[r2SCAN+rVV10] TeCl4 in C2/c, no. 15: volume = 29 Å³/atom; vs lab value: volume 30.23 Å³/atom (diffraction)
[DFT-r2SCAN] Sr2AuGeSi2 in Fmmm: volume = 24 Å³/atom
[r2SCAN+rVV10] C21H21OP in R3, no. 146: volume = 9 Å³/atom; vs lab value: volume 9.99 Å³/atom (293 K, diffraction)
[DFT-r2SCAN] Mn-Ni-Pt compound Mn2Ni5Pt in Pbam, no. 55: volume = 12 Å³/atom
[DFT-r2SCAN] Ti13Ge3 in Pmm2: volume = 16 Å³/atom
[DFT-r2SCAN] Sc-Ga-Al compound ScGa6Al2 in P2_1/c, no. 14: volume = 18 Å³/atom
[DFT-r2SCAN] Sr-Ga compound SrGa7 in C2/m, no. 12: volume = 21 Å³/atom
[r2SCAN+rVV10] cesium rubidium zirconium telluride CsRbZrTe3 in C2/c, no. 15: volume = 42 Å³/atom
[DFT-r2SCAN] Cr-Mn-Co compound Cr2MnCo in Pmmm, no. 47: volume = 12 Å³/atom
[DFT-r2SCAN] niobium gallium silicide NbGaSi in Cmcm, no. 63: volume = 15 Å³/atom
[DFT-r2SCAN] Rb2MoO2F4 in Ama2, no. 40: volume = 17 Å³/atom
[r2SCAN+rVV10] C7H6ClNO2 in P-1, no. 2: volume = 10 Å³/atom; vs lab value: volume 10.99 Å³/atom (293 K, diffraction)